With PET-MAD-S 1.6 (machine-learned potential), we obtain for Mg2Cd3Se2Te3 (Cm) an atomic volume of 31.6 Å^3/atom.
Calculations on SrPtAs (strontium platinum arsenide) (I41md) with r²SCAN yield an atomic volume of 23.2 Å^3/atom.
With PET-OMat-S (machine-learned potential), we obtain for Ti2MoCo2IrSi3 (Pm) an atomic volume of 13.4 Å^3/atom.
With PBEsol, we obtain for Ti3Ta (Imm2) an atomic volume of 17.0 Å^3/atom.
With EAM (force field), we obtain for intermetallic Ta11W (Cmmm) an atomic volume of 17.8 Å^3/atom.
Calculations on ordered MoS1.5Te0.5 (P2/m) with HSE06+D3 yield an atomic volume of 19.4 Å^3/atom.
Calculations on rock-salt lanthanum nitride (Fm-3m) with PBEsol yield an atomic volume of 18.0 Å^3/atom. As measured, it has a volume of 18.30 Å³/atom (diffraction).
Calculations on Cd4ZnHgS6 (cadmium zinc mercury sulfide) (Cm) with Stillinger-Weber (force field) yield an atomic volume of 24.0 Å^3/atom.